{"compound": "calcium chloride (CaCl2)", "space_group": "No. 136", "system": "at 1.5 GPa", "method": "B3LYP", "calculated smallest direct gap [eV]": 7.225, "experimental value": "CaCl2 (Pnnm) at ambient pressure: band gap = 10.5 eV (single crystal, XPS and quantum yield)"}
{"compound": "Zr3VC2N2", "space_group": "No. 160", "method": "PET-OMAD-S (machine-learned potential)", "elastic constant C44 [GPa]": 174.0, "Poisson's ratio (Hill average)": 0.241, "longitudinal speed of sound in a polycrystal [km/s]": 7.951, "transverse speed of sound in a polycrystal [km/s]": 4.646, "elastic Debye temperature [K]": 683.3}
{"compound": "zirconium silicon sulfide (ZrSiS)", "space_group": "No. 129", "system": "+2.4% biaxial strain in the (001) plane", "method": "DFT (PBEsol)", "lattice constant a [Å]": 3.607, "lattice constant c [Å]": 7.894, "density [g/cm³]": 4.894, "mean distance to the nearest neighbour [Å]": 2.638, "shortest distance from Si to its first shell of neighbours [Å]": 2.551, "longest distance from Si to its first shell of neighbours [Å]": 2.812, "experimental value": "unstrained ZrSiS (tetragonal PbFCl type, P4/nmm): a = 3.545, c = 8.058 Å (single crystal, 293 K, single-crystal X-ray diffraction); unstrained ZrSiS (tetragonal, P4/nmm): density = 4.91 g/cm³ (directly measured density)"}
{"compound": "SmO", "space_group": "No. 225", "system": "at 12 GPa", "method": "DFT (PBE)", "volume [Å³/atom]": 14.5, "experimental value": "SmO (Fm-3m) at ambient pressure: volume = 15.52 Å³/atom (diffraction)"}
{"compound": "AlB3N2As2", "space_group": "No. 8", "method": "GFN1-xTB (tight binding)", "hole mass (harmonic mean over directions) [m_e]": 0.316}
{"compound": "Cd2SSe", "space_group": "No. 160", "method": "DFT (PBEsol)", "lattice constant a [Å]": 4.212, "lattice constant c [Å]": 20.68, "density [g/cm³]": 5.266, "mean distance to the nearest neighbour [Å]": 2.553, "shortest distance from S to its first shell of neighbours [Å]": 2.524, "longest distance from S to its first shell of neighbours [Å]": 2.552}
{"compound": "YScInN3", "space_group": "Cmcm", "method": "SevenNet-0+D3(BJ) (machine-learned potential)", "volume [Å³/atom]": 12.9}
{"compound": "Li2NbSbO6", "space_group": "No. 146", "method": "SevenNet-l3i5 (machine-learned potential)", "volume [Å³/atom]": 11.8}
{"compound": "GdYN2", "space_group": "P4/mmm", "method": "DFT-LDA", "magnetic moment [μB/atom]": 1.75}
{"compound": "GeSiO4", "space_group": "No. 65", "system": "+2.4% uniaxial strain along [001], other dimensions held", "method": "rigid-ion Morse (force field)", "remark": "without LO-TO splitting", "highest zone-center phonon [cm-1]": 974}
{"compound": "VZn2Al", "space_group": "No. 123", "system": "-3% biaxial strain in the (100) plane, other dimensions held", "method": "PET-MAD-S 1.6 (machine-learned potential)", "energy relative to the unstrained cell [meV/atom]": 23.26, "mean in-plane stress, positive in tension [GPa]": -9.789}
{"compound": "rutile niobium dioxide", "method": "DFT (PBEsol)", "volume [Å³/atom]": 11.6, "experimental value": "NbO2 (I41/a): volume = 11.68 Å³/atom (diffraction)"}
{"compound": "LuScSi2O7", "space_group": "No. 5", "system": "+1.2% biaxial strain in the (100) plane", "method": "r2SCAN meta-GGA", "electron effective mass [m_e]": 2.27}
{"compound": "potassium hexachloroniobate(V) (KNbCl6)", "space_group": "No. 216", "system": "+2.4% biaxial strain in the (001) plane, other dimensions held", "method": "GLLB-SC", "calculated band gap [eV]": 3.78}
{"compound": "PbSi2N4", "space_group": "No. 11", "method": "GFN1-xTB (tight binding)", "electron effective mass [m_e]": 0.62}
{"compound": "Pb5SnO6", "system": "freestanding sheet", "method": "HSE06@PBE", "calculated smallest direct gap [eV]": 3.130}
{"compound": "GaB3N3Sb", "space_group": "No. 25", "method": "PBE+D3(BJ)", "density [g/cm³]": 4.261, "mean distance to the nearest neighbour [Å]": 1.592, "lattice constant a [Å]": 2.860, "lattice constant b [Å]": 6.709, "lattice constant c [Å]": 5.400, "mean distance from the Sb site to its 3 nearest neighbours [Å]": 2.028}
{"compound": "In4Ga2P3Sb3", "space_group": "P3m1", "method": "DFT (PBEsol)", "volume [Å³/atom]": 28.0}
{"compound": "NiCu3", "space_group": "No. 47", "system": "-3.6% biaxial strain in the (001) plane", "method": "DFT (PBE)", "lattice constant a [Å]": 2.458, "lattice constant b [Å]": 3.448, "lattice constant c [Å]": 5.313, "density [g/cm³]": 9.193, "mean distance to the nearest neighbour [Å]": 2.458, "shortest distance from Cu to its first shell of neighbours [Å]": 2.458}
{"compound": "MnCoPdNi", "space_group": "Pmmm", "system": "+1% biaxial strain in the (001) plane", "method": "DFT (PBEsol)", "magnetic moment [μB/atom]": 1.41}
{"compound": "PtNi3Si4", "space_group": "No. 36", "method": "WC", "calculated band gap [eV]": 0.00}
{"compound": "FeRu", "space_group": "No. 123", "system": "+1% uniaxial strain along [100]", "method": "DFT (PBE)", "remark": "doubtful", "lowest optical phonon at the zone centre (negative if imaginary) [cm⁻¹]": 104.4}
{"compound": "HfNb", "space_group": "Pm-3m", "method": "DFT (PBE)", "volume [Å³/atom]": 19.9}
{"compound": "full-Heusler MnCo2Sb", "method": "DFT (PBEsol)", "mean Fermi velocity [10⁵ m/s]": 3.526, "shear modulus (Hill average) [GPa]": 75.79, "Young's modulus (Hill average) [GPa]": 199.2, "elastic constant C11 [GPa]": 237.5, "elastic constant C12 [GPa]": 149.8, "elastic constant C44 [GPa]": 109.3}
{"compound": "GeSi2C2Sn", "space_group": "No. 44", "method": "PET-OMAD-S (machine-learned potential)", "lowest optical phonon at the zone centre (negative if imaginary) [cm⁻¹]": 77.03}
{"compound": "Sn3Ge3Si4", "space_group": "Imm2", "system": "+3.6% biaxial strain in the (100) plane", "method": "DFT (PBE)", "energy relative to the unstrained cell [meV/atom]": 22.83, "mean in-plane stress, positive in tension [GPa]": 3.656}
{"compound": "Hf2Si2SeS", "space_group": "P4mm", "method": "SCAN", "volume [Å³/atom]": 17.2}
{"compound": "aluminum nitride (AlN)", "system": "-0.75% uniaxial strain along [11-20]", "method": "PET-OMat-S (machine-learned potential)", "volume [Å³/atom]": 10.6, "experimental value": "unstrained AlN (P63mc): volume = 10.43 Å³/atom (diffraction)"}
{"compound": "Ge3Si7", "space_group": "No. 160", "method": "DFT-LDA", "remark": "doubtful: it includes the strain energy of another functional's geometry", "formation energy [eV/atom]": 0.01}
{"compound": "Ag2CuSn", "space_group": "Pmm2", "system": "+2% uniaxial strain along [010], other dimensions held", "method": "DFT (PBEsol)", "density of states within about 0.2 eV of the Fermi level [states/eV per atom]": 0.266, "energy relative to the unstrained cell [meV/atom]": 2.719, "uniaxial stress, positive in tension [GPa]": 2.526}
{"compound": "Mo2BC", "space_group": "I-4m2", "system": "-2% biaxial strain in the (001) plane", "method": "DFT (PBEsol)", "density of states within about 0.2 eV of the Fermi level [states/eV per atom]": 0.516, "energy relative to the unstrained cell [meV/atom]": 5.040, "mean in-plane stress, positive in tension [GPa]": -0.173}
{"compound": "YScO3", "space_group": "R3c", "method": "DFT (PBE)", "calculated band gap [eV]": 4.64, "experimental value": "YScO3 (phase not stated): band gap = 5.8 eV (film, co-sputtered on Ge)"}